Calculated properties

Task: estimate the vdW-DF-C09 result for a neutral magnesium monovacancy (V_Mg) (next to 5 Al, 8 Mg and 1 Sr) in Al5Mg7Sr (Cm, no. 8) (supercell size: 26 atoms, reference: pure elements) (remark: doubtful: it includes the strain energy of another functional's geometry).
Answer: formation enthalpy 1.04 eV

Task: estimate the rVV10 result for the (11-20) surface of MgYCuP2 (P3m1) (16.0 Å film).
Answer: electron affinity χ 3.50 eV

Task: estimate the PBEsol+D3(BJ) result for the (101) surface of alpha-CuAlBr4 (P-42c) (15.0 Å film).
Answer: calculated VBM–CBM gap 2.73 eV
As measured, bulk CuAlBr4 (P-42c) has an optical gap of 4.39 eV (powder, diffuse reflectance onset).

Task: estimate the EAM (force field) result for AuTi2 (I4/mmm, no. 139) (remark: doubtful: it relaxed to a cell whose proportions differ from the given one's by over 8%).
Answer: softest optical mode frequency at q = 0 (negative if unstable) 95.55 cm-1

Task: estimate the HISS result for the (110) surface of BaSr3S4 (P4/mmm) (15.2 Å film).
Answer: calculated minimum direct band gap 3.681 eV

Task: estimate the TASK result for CN2Nd2O2 (P-3m1, no. 164).
Answer: largest atomic spin magnetic moment 2.883 μ_B

Task: estimate the hybrid DFT (HSE06) result for the (110) facet of Ba2HoNbO6 (Fm-3m, no. 225) (slab thickness = 11.9 Å).
Answer: largest atomic spin magnetic moment 3.937 μ_B

Q: What does DFT (PBEsol) give for the (0001) surface of Co2PtNi3 (R-3m) (6.2 Å film)?
A: The net magnetization is 1.05 μB per atom.

Task: estimate the DFT (r2SCAN) result for a nickel substitutional on iron (Ni_Fe) in Fe2O5Ti (C2/c, no. 15) (1-in-8 replacement).
Answer: calculated gap between the highest occupied and lowest unoccupied levels 0.479 eV

Q: What does DFT (LDA) give for the (110) facet of CoCrTi2 (P4/mmm, no. 123) (slab thickness = 4.2 Å)?
A: The workfunction is 3.98 eV.

Q: What does HSE12s+SOC give for a bismuth substitutional on silicon (Bi_Si) (next to 1 Mo, 5 Si, 2 V and 2 W) in ordered VW0.5Mo0.5Si4 (P2/m, no. 10) (1-in-16 replacement)?
A: The D(E) averaged from about 0.4 eV below to about 0.4 eV above EF is 0.258 states/eV per atom.

Task: estimate the DFT (PBEsol) result for the (10-10) facet of KTl (P6_3/mmc, no. 194) (slab thickness = 13.9 Å).
Answer: E_surf 0.36 J m⁻²